Computed values

Calculations on In5Ge (Cmmm) with PBEsol yield a DOS within ~0.2 eV of E<sub>F</sub> of 0.471 states/eV per atom, a direction-averaged ω<sub>p</sub> of 8.662 eV and an orientationally averaged ρλ figure of merit of 8.304 10⁻¹⁶ Ω m².
With vdW-DF-C09, we obtain for NiCu2Pt (P4/mmm) a formation enthalpy of -0.04 eV per atom.
Calculations on CdHg<sub>2</sub>ZnTe<sub>4</sub> (Amm2, No. 38) with rev-vdW-DF2 yield a theoretical VBM–CBM gap of 0.00 eV.
With r2SCAN, we obtain for BaTiTa2O8 (P-3m1) an electron effective mass of 1.44 m_0.
Calculations on InGa<sub>3</sub>As<sub>2</sub>SbP (Pm, No. 6) with PET-MAD-S 1.6 (machine-learned potential) yield a bulk modulus of 59 GPa.
With WC, we obtain for Na<sub>4</sub>ZnAs<sub>2</sub> (R-3m, No. 166) ((0001) in-plane biaxial strain of -2.4%) an energy relative to the unstrained structure of 5.327 meV per atom and an average in-plane normal stress (+ tensile, − compressive) of -1.394 GPa.
With r²SCAN+D3(BJ), we obtain for Ba2CaSrNb2O9 (P-3m1) a mean atomic volume of 15.1 Å³/atom.
With HSE06, we obtain for Ru<sub>2</sub>Si (Fm-3m, No. 225) (at p = 12 GPa) (remark: without LO-TO splitting) a highest phonon wavenumber at q = 0 (without LO–TO splitting) of 435 cm⁻¹.
With HSE06, we obtain for In2S (P-3m1) (remark: doubtful) a DOS within ~0.4 eV of E<sub>F</sub> of 0.269 states/eV per atom.
Calculations on Pb<sub>3</sub>SeTe<sub>2</sub> (Immm, No. 71) with SevenNet-l3i5 (machine-learned potential) yield a mean atomic volume of 33.6 Å³/atom.
Calculations on TiNbCu<sub>4</sub> (Immm, No. 71) with vdW-DF-cx yield a theoretical VBM–CBM gap of 0.00 eV.
Calculations on TiCu<sub>3</sub> (I4/mmm, No. 139) (lattice parameters set to TiAl<sub>3</sub> values) with r²SCAN+D3(BJ) yield a magnetization M of 0.22 Bohr magnetons per atom.
Calculations on Mg<sub>2</sub>Sr (Fd-3m, No. 227) with PBEsol (remark: without LO-TO splitting) yield a highest phonon wavenumber at q = 0 (without LO–TO splitting) of 249 cm⁻¹.
With LDA (VWN), we obtain for TiZrSn<sub>2</sub>As<sub>2</sub> (P4mm, No. 99) (lattice parameters set to TiZrSn<sub>2</sub>Sb<sub>2</sub> values) a DOS within ~0.2 eV of E<sub>F</sub> of 0.565 states/eV per atom.
With HSE06, we obtain for Ba2MnCo3Sb4 (C222) a magnetization M of 0.90 Bohr magnetons per atom.
Calculations on AgCuAl<sub>2</sub> (Pmmm, No. 47) with GAM (remark: without LO-TO splitting) yield a highest phonon wavenumber at q = 0 (without LO–TO splitting) of 289 cm⁻¹.
Calculations on tetragonal BaO<sub>2</sub> ((110) in-plane biaxial strain of -1.5%) with GW (G0W0@HSE06) yield a theoretical VBM–CBM gap of 4.39 eV.
Calculations on InNbO<sub>4</sub> (Pnc2, No. 30) with HSE06+BSE yield an E<sub>B</sub> of the lowest-lying direct exciton of 0.550 eV and a refractive index at 589 nm including excitonic effects of 2.325.
Calculations on YScCdAg (P4mm) with PBEsol (remark: doubtful) yield a room-temperature resistivity of 44.9 micro-ohm cm.
Calculations on Cu<sub>2</sub>ZnSiS<sub>2</sub>Se<sub>2</sub> (Fmm2, No. 42) with LDA yield a bulk modulus of 89 GPa.
Calculations on Sc2Se3 (Pnma) with HSE06 yield a theoretical VBM–CBM gap of 0.92 eV. As measured, Sc2Se3 (Fddd) has a band gap of 2.13 eV.
With r2SCAN, we obtain for ReAlGe (P4/nmm) a theoretical VBM–CBM gap of 0.40 eV.
Calculations on CaGe2Zn2 (I4/mmm) (on the lattice of CaCu2Zn2) with r2SCAN yield a product of resistivity and electron mean free path along the c direction of 25.99 10⁻¹⁶ Ω m².
Calculations on Co<sub>2</sub>AlSi (Immm, No. 71) with HSE12s yield a DOS within ~0.4 eV of E<sub>F</sub> of 0.282 states/eV per atom, a spin polarization P close to the Fermi level of -30.40 % and a largest atomic spin magnetic moment of 1.175 μ_B.
With mBEEF, we obtain for CdGa2O4 (P-42m) (+1.2% biaxial strain in the (001) plane) an energy relative to the unstrained structure of 7.311 meV per atom and an average in-plane normal stress (+ tensile, − compressive) of 2.226 GPa.
Calculations on Ti2SSe3 (Pm) (-1.5% uniaxial strain along [100]) with rVV10 yield a mean atomic volume of 21.6 Å³/atom.
With PBEsol, we obtain for wurtzite CdS (-2.25% [1-100] uniaxial strain, lateral dimensions fixed) a lowest zone-centre optic mode frequency (negative when imaginary) of 38.45 cm⁻¹.
Calculations on orthorhombic LaLuO<sub>3</sub> (+1% strain applied along the [100] axis) with PET-OMat-S (machine-learned potential) yield an energy relative to the unstrained structure of 0.875 meV per atom and a stress along the uniaxial loading direction (positive for tension) of 1.924 GPa.
Calculations on PbSe<sub>2</sub> (Pa-3, No. 205) with r2SCAN (remark: without LO-TO splitting) yield a highest phonon wavenumber at q = 0 (without LO–TO splitting) of 270 cm⁻¹.
With optPBE-vdW, we obtain for Nb<sub>2</sub>V<sub>2</sub>CN<sub>3</sub> (P3m1, No. 156) a DOS within ~0.2 eV of E<sub>F</sub> of 0.549 states/eV per atom.
With r2SCAN, we obtain for CdIn<sub>2</sub>S<sub>4</sub> (I-42m, No. 121) a theoretical VBM–CBM gap of 1.80 eV. When CdIn2S4 (thiospinel, Fd-3m) is measured, the band gap is 2.3 eV (powder, UV-vis/NIR diffuse reflectance).
Calculations on SrMoF<sub>6</sub> (C2/m, No. 12) with OFR2 (remark: doubtful: it includes the strain energy of another functional's geometry) yield a formation enthalpy of -2.98 eV per atom.